{"formula": "magnesium bismuth oxide (Mg₃Bi₂O)", "sg": "Cmcm", "xc": "r2SCAN+rVV10", "average volume per atom [A^3/atom]": 21.5}
{"formula": "tetrarooseveltite (bismuth arsenate)", "case": "(1 0 1) face", "xc": "DFT (r2SCAN)", "E_vac − E_VBM [eV]": 6.61}
{"formula": "Ti₃HSiO", "sg": "Cmcm", "xc": "DFT (r2SCAN)", "magnetic moment per atom [μ_B/atom]": 0.00}
{"formula": "ScSbSe₃", "sg": "Pnma", "case": "neutral Sb-site vacancy", "xc": "r2SCAN+rVV10", "change in total cell magnetization due to one vacancy [Bohr magnetons]": 1}
{"formula": "Na2MoO4", "sg": "Fd-3m", "xc": "hybrid DFT (HSE06)", "magnetic moment per atom [μ_B/atom]": 0.00}
{"formula": "silver tantalum tungsten oxide (AgTaWO₆)", "sg": "Ima2", "xc": "G0W0 from r2SCAN", "calculated electronic energy gap Eg in the G0W0 approximation [eV]": 4.11}
{"formula": "lithium iron chloride (LiFeCl₄)", "sg": "P2₁/c", "xc": "r2SCAN+U+rVV10", "modulus of rigidity (G) [GPa]": 9, "Young modulus [GPa]": 22}
{"formula": "wurtzstannite copper cadmium germanium sulfide", "xc": "hybrid DFT (HSE06)", "calculated direct gap Eg^dir [eV]": 1.72, "calculated band-gap energy (incl. SOC) [eV]": 1.72, "observed": "band gap 2.0 eV (wurtz-stannite, 300 K, average or recommended value), band gap 2.05 eV (orthorhombic wurtzite-like, quoted from earlier experiment)"}
{"formula": "Ag16Ga15AlSe24S8", "sg": "P1", "case": "(110) surface", "xc": "DFT (r2SCAN)", "surface energy per unit area [J/m^2]": 0.41}
{"formula": "calcium nickel phosphide (Ca₅Ni₉P₇)", "sg": "P-6", "xc": "DFT (r2SCAN)", "modulus of rigidity (G) [GPa]": 40, "Young modulus [GPa]": 102}
{"formula": "MnGe2", "sg": "I4/mcm", "xc": "DFT (r2SCAN)", "magnetic moment per atom [μ_B/atom]": 0.00}
{"formula": "BiIn3Te2", "sg": "I4/mmm", "case": "(112) surface", "xc": "r2SCAN+rVV10", "surface energy per unit area [J/m^2]": 0.49}